Calculated properties

Within PET-OMat-S (machine-learned potential), Ti3GaN4 (Pm-3m) is found to have a bulk modulus B0 of 251 GPa.

rock-salt MgO was studied in GGA-PBEsol, where its bulk modulus B0 equals 158 GPa. When it is measured, the bulk modulus is 162.8 GPa (rock salt, single crystal, 300 K, Brillouin light scattering with XRD).